C6H8Cl2O4Pb2 (P21/c): theory against experiment

Volume: calculated: r2SCAN+rVV10 11.16 Å³/atom | experiment: 11.44 Å³/atom (296 K, diffraction)